Simulation summary

Calculations on AgCo3CrSe5 (R3m, rhombohedral) with r²SCAN yield a cell volume per atom of 21.3 Å³ per atom.
With r²SCAN+rVV10, we obtain for SO3 (Pna21, orthorhombic) a cell volume per atom of 12.6 Å³ per atom. Experiment gives SO3 (P21/c) a volume of 13.78 Å³/atom (diffraction).
With r²SCAN+rVV10, we obtain for LiBa2SrN (Cmcm, orthorhombic) a cell volume per atom of 38.1 Å³ per atom.
Calculations on Ca3MoO6 (R-3, rhombohedral) with r²SCAN yield a cell volume per atom of 13.8 Å³ per atom.
With r²SCAN, we obtain for Mg2Cd3Te5 (R3m) a cell volume per atom of 34.7 Å³ per atom.
Calculations on PaN2 (C2/m, monoclinic) with r²SCAN yield a cell volume per atom of 13.4 Å³ per atom.
With r²SCAN, we obtain for Gd4CN2Se (P21/m) a cell volume per atom of 18.0 Å³ per atom.
Calculations on LiCaAlN2 (P21/c) with r²SCAN+rVV10 yield a cell volume per atom of 11.3 Å³ per atom.